First-principles data

[DFT (PBEsol)] hexagonal TeZn in P63mc: volume = 28.0 Å³ per atom [measured: volume 27.59 Å³/atom (diffraction)]
[PET-OMat-S (machine-learned potential)] Sc2InAlN4 in R-3m: volume = 11.1 Å³ per atom
[DFT-LDA] fcc Sn: volume = 26.1 Å³ per atom [measured: Sn (I41/amd): volume 27.06 Å³/atom (298 K, diffraction)]
[optB88-vdW] lithium silver chloride LiAg3Cl4 in P-43m: volume = 25.7 Å³ per atom
[DFT (PBEsol)] cubic O3SnSr: volume = 13.4 Å³ per atom [measured: O3SnSr (Pnma): volume 13.07 Å³/atom (diffraction)]
[MACE-MPA-0 (machine-learned potential)] ordered Mg0.5Zn0.5Te in R3m: volume = 32.2 Å³ per atom
[DFT (PBE)] magnesium tin selenide Mg2SnSe3 in Immm: volume = 23.5 Å³ per atom
[GFN1-xTB (tight binding)] Ir6Pt in R-3m: volume = 15.6 Å³ per atom
[PET-OMat-S (machine-learned potential)] hafnium silicide HfSi in Cmmm (remark: doubtful: it relaxed to a cell whose proportions differ from the given one's by over 8%): volume = 17.8 Å³ per atom [measured: HfSi (Pnma): volume 16.97 Å³/atom (diffraction)]
[DFT (PBEsol)] silver chromium oxide Ag2CrO4 in Cmcm: volume = 13.4 Å³ per atom [measured: Ag2CrO4 (Pnma): volume 13.99 Å³/atom (diffraction)]
[PET-OMat-S (machine-learned potential)] Zr2CSi in Pmmn: volume = 16.2 Å³ per atom
[DFT (PBE)] C2CrN2Nb3 in P-6m2 (remark: not the ground state): volume = 10.5 Å³ per atom
[r2SCAN meta-GGA] ordered TiSi0.5Ge0.5 in Pmmm: volume = 15.2 Å³ per atom
[PET-OMat-S (machine-learned potential)] Zr2W3N5 in I4/mmm: volume = 11.1 Å³ per atom
[SevenNet-0 (machine-learned potential)] HfNbTi2O8 in P422, -1.6% biaxial strain in the (100) plane (remark: doubtful: the cells may differ in a second way, such as a distortion that only some of them made, so their differences needn't come from the stated change): volume = 10.5 Å³ per atom
[r2SCAN meta-GGA] cubic O2Zr in Fm-3m: volume = 11.0 Å³ per atom [measured: volume 10.99 Å³/atom (diffraction)]
[PET-OMAD-S (machine-learned potential)] Ta5Ge3 in I4/mcm: volume = 16.3 Å³ per atom
[PET-OMat-S (machine-learned potential)] MnFePdNi intermetallic in P4mm: volume = 13.1 Å³ per atom
[PBE+D3(BJ)] ordered In0.625Ga0.375Se0.75S0.25 in P3m1: volume = 26.8 Å³ per atom
[DFT (PBE)] MnFe4Co3 intermetallic in Cmm2: volume = 11.4 Å³ per atom
[PBE+D3(BJ)] Sb2Te2ClI in P3m1: volume = 32.8 Å³ per atom
[r2SCAN meta-GGA] zinc-blende AsGa in F-43m: volume = 22.8 Å³ per atom [measured: volume 22.59 Å³/atom (diffraction)]
[r2SCAN+rVV10] CuSe in P4/nmm: volume = 18.9 Å³ per atom [measured: CuSe (P63/mmc): volume 19.31 Å³/atom (diffraction)]
[SevenNet-l3i5 (machine-learned potential)] HgZnSe2 in P3m1: volume = 27.1 Å³ per atom